Simulation summary

Within r²SCAN+rVV10+SOC, PdNiRh4La2B2 (space group No. 139) (-3% uniaxial strain along [001]) is found to have a mean density of states in a window of roughly ±0.2 eV centred on EF of 0.130 states/eV per atom, an E_strain of 10.10 meV/atom and an axial stress under uniaxial loading (tensile positive) of -7.272 GPa.
Hf3Pt2SSe9 (space group P3m1) (-0.5% uniaxial strain along [1-100]) was studied in r²SCAN+rVV10, where its E_strain equals 0.238 meV/atom and its axial stress under uniaxial loading (tensile positive) equals -0.627 GPa.
Within PBEsol, PtNiCo2Ca4N4 (space group No. 69) is found to have a mean density of states in a window of roughly ±0.4 eV centred on EF of 0.578 states/eV per atom, a modulus of rigidity (Hill average) of 61.17 GPa, a VRH-averaged elastic modulus E of 157.0 GPa, a highest Γ-point phonon frequency of the simulation cell of 934.4 1/cm, a mixing energy relative to Ca2CoNiN2 and Ca2CoPtN2 in the Pmmm structure of -9.598 meV/atom and a ν (Hill average) of 0.283.
Within HSE06, Al8CuRhW2 (space group No. 149) (remark: doubtful: it includes the strain energy of another functional's geometry) is found to have an E_f of -0.16 eV per atom.
Within LDA, TiAg (space group P4/mmm) is found to have a V/N of 15.8 Å3/atom. Measurements on TiAg (P4/mmm) find a volume of 17.17 Å³/atom (diffraction).
KSiH3 (space group No. 11) was studied in r2SCAN, where its electron band mass equals 0.72 m0.
YGe2TaO8 (space group No. 82) was studied in HSE06, where its calculated electronic band gap equals 5.09 eV.
PbHOBr (space group P63mc) was studied in r2SCAN, where its wavenumber of the lowest-lying optical phonon at the Brillouin zone centre (negative if imaginary) equals 28.79 1/cm.
Within LDA, SnGeSi2O8 (space group P2/m) is found to have a calculated lowest direct bandgap of 2.761 eV.
Within PET-OMAD-S+D3(BJ) (machine-learned potential), Sn2HfS6 (space group No. 148) (at 1.5 GPa) is found to have a wavenumber of the lowest-lying optical phonon at the Brillouin zone centre (negative if imaginary) of 54.81 1/cm.
ZnBeS2 (space group No. 156) (-1% uniaxial strain along [1-100]) was studied in MACE-MPA-0 (machine-learned potential), where its E_strain equals 0.555 meV/atom and its axial stress under uniaxial loading (tensile positive) equals -1.023 GPa.
BN (space group No. 42) was studied in non-SCC DFTB+LJ (tight binding), where its calculated lowest direct bandgap equals 3.849 eV. In experiments on BN (hexagonal (layered), P63/mmc), the smallest direct gap is 6.42 eV (film, 300 K, photocurrent excitation spectroscopy).
Within r2SCAN, GeNbSi2C3Sn (space group No. 8) is found to have a wavenumber of the lowest-lying optical phonon at the Brillouin zone centre (negative if imaginary) of 125.3 1/cm.
Within HSE06, Ti3HfCN3 (space group I4mm) is found to have a V/N of 10.1 Å3/atom.
ordered Mg0.5Zn0.5Se (space group No. 115) (+0.75% shear strain between [100] and [001]) was studied in PET-MAD-S 1.6 (machine-learned potential), where its κl,avg (300 K) equals 16.73 W/(m K), its phonon thermal conductivity κph in the plane normal to c at 300 K equals 17.74 W/(m K), its c-axis lattice thermal conductivity at 300 K equals 14.73 W/(m K) and its mean phonon thermal conductivity κph at 300 K, excluding phonon-isotope scattering equals 17.98 W/(m K).
CsHSe (space group No. 160) was studied in PBEsol, where its static εr equals 6.5.
GaNiPdHf (space group No. 216) was studied in HSE06, where its mean density of states in a window of roughly ±0.2 eV centred on EF equals 0.458 states/eV per atom and its average band velocity magnitude at EF equals 5.132 10⁵ m/s.
ordered Cd0.5Hg0.5Se (space group No. 31) was studied in PET-OMat-S (machine-learned potential), where its V/N equals 30.4 Å3/atom.
Y3MgS (space group No. 221) was studied in PBEsol, where its calculated electronic band gap equals 0.00 eV.
Within PET-MAD-S 1.6 (machine-learned potential), ordered SnS0.25Se0.25Te0.5 (space group No. 166) (at 1.5 GPa) is found to have a V/N of 28.2 Å3/atom.
Within HSEsol, Fe7Mn2 (space group No. 162) (remark: not the ground state; doubtful: the cells may be in different spin or electronic states, so their differences needn't come from the stated change) is found to have a V/N of 9.6 Å3/atom.
Within rev-vdW-DF2, ZrSn3S3Se5 (space group P3m1) (on the lattice of TiSn3S3Se5) is found to have a calculated electronic band gap of 0.36 eV.
Within r2SCAN, Hf2CS (space group No. 160) (remark: doubtful) is found to have a phonon-induced electrical resistivity parallel to the basal plane at 300 K of 29.90 μΩ·cm, a phonon resistivity ρph parallel to c at T = 300 K of 62.54 μΩ·cm, an electron-phonon coupling strength λ of 0.105 and an electronic MFP λe (T = 300 K) of 26.10 nm.
In2B2O4SeS (space group No. 8) was studied in SevenNet-0 (machine-learned potential), where its modulus of rigidity (Hill average) equals 10.10 GPa, its VRH-averaged elastic modulus E equals 27.39 GPa, its ν (Hill average) equals 0.356, its aggregate compressional wave velocity VP equals 3.413 km/s, its transverse acoustic velocity vT in polycrystalline form equals 1.612 km/s and its ΘD (elastic) equals 205.3 K.